Simulation summary

Formula; Symmetry; observed; Method; Shear modulus of elasticity [GPa]; E-modulus [GPa]
CsCaAlTe₃ (cesium calcium aluminum telluride); No. 63; -; r²SCAN+rVV10; 9; 22
Fr₃SbTe₃; No. 160; -; r²SCAN+D4; 6; 16
Tl₃CdICl₄; No. 12; -; r²SCAN+rVV10; 5; 13
Sc₃AlC₃ (scandium aluminum carbide); No. 62; -; r²SCAN; 98; 241
intermetallic Ba₂Al₉; No. 167; -; r²SCAN; 44; 102
SrPd; Fm-3m; -; r²SCAN+rVV10; 15; 40
Os₂SbP₇; No. 1; -; r²SCAN+rVV10; 84; 209
CuAlTeS; No. 9; -; r²SCAN; 32; 84
Cu28Be3Ge5; P31m; -; LDA; 47; 129
B1 zirconium nitride; -; shear modulus = 157 GPa (cubic rocksalt), Young's modulus = 510 GPa (fcc); r²SCAN; 157; 392
intermetallic Ta₈CoPt₇Ga₈; No. 216; -; r²SCAN; 65; 176
intermetallic Mg₂RhGa; No. 225; -; r²SCAN+rVV10; 25; 69
BaLa2Te4; I-42d; -; r²SCAN+rVV10; 26; 66
MgAl₂S₄ (magnesium thioaluminate); No. 164; -; r²SCAN+rVV10; 25; 62
AgSbO₃ (silver antimonate); No. 227; -; r²SCAN; 74; 191
In₂Ti₂O₇ (indium titanium oxide); No. 227; -; r²SCAN; 66; 180
orthorhombic calcium hafnate; -; -; r²SCAN+rVV10; 102; 256
forsterite (magnesium orthosilicate); No. 62; shear modulus = 81.1 GPa (forsterite (olivine), single crystal, 298 K, isotropic average), Young's modulus = 201 GPa (orthorhombic, polycrystal, 293 K, isotropic average from single-crystal data); r²SCAN; 84; 208
Ba₂Sc₅In₃O₂ (barium scandium indium oxide); No. 139; -; r²SCAN; 31; 75
BaPa₂O₆ (barium protactinium oxide); No. 162; -; r²SCAN; 32; 84
GdBi₁₁O₁₂(SO₃)₆; No. 1; -; r²SCAN; 27; 71
Sr₂₄B₇N₂₃; No. 99; -; r²SCAN; 18; 50
SrGe2; Pnma; -; r²SCAN+rVV10; 24; 60
Ti₃Sn₂O₈ (titanium tin oxide); No. 166; -; r²SCAN; 23; 56
Hf₂OsSi₂ (hafnium osmium silicide); No. 12; -; r²SCAN; 107; 270
intermetallic HfV₃MoOs; No. 160; -; r²SCAN; 90; 238
YB₃O₆ (yttrium metaborate); No. 14; -; r²SCAN; 56; 148
RbTaO3; Pm-3m; -; PBEsol; 132; 325
CsCl-type TiTc; -; -; r²SCAN; 74; 200
L12 PaIr₃; -; -; r²SCAN; 138; 356
Cd₁₇Al₂Si₆O₃₂; No. 2; -; r²SCAN; 37; 101
Nb₂O₅ (niobium(V) oxide); No. 15; "Nb2O5 (P2/m): shear modulus = 58.5 GPa (polycrystal, 295 K, sonic resonance); Nb2O5 (phase not stated): Young's modulus = 150 GPa (ceramic, 293 K, hot pressed, approximate value)"; r²SCAN; 53; 145